How well do first-principles methods describe Sr2Cu2CoO2Se2 (I4/mmm)?

Lattice constant c. Calculations give 19.15 Å with DFT-PBEsol. Experiment gives 18.357 Å (powder X-ray diffraction).

Volume. Calculations give 17.08 Å³/atom with SevenNet-l3i5 (machine-learned potential), 17.14 Å³/atom with SevenNet-0 (machine-learned potential), 16.76 Å³/atom with DFT-r2SCAN, 16.32 Å³/atom with r²SCAN+rVV10 and 16 Å³/atom with DFT-PBEsol. Measurements give 16.72 Å³/atom (298 K, diffraction).

Lattice constant a. Calculations give 3.878 Å with DFT-PBEsol. Experiment gives 4.049 Å (powder X-ray diffraction) and 4.049 Å (298 K, diffraction).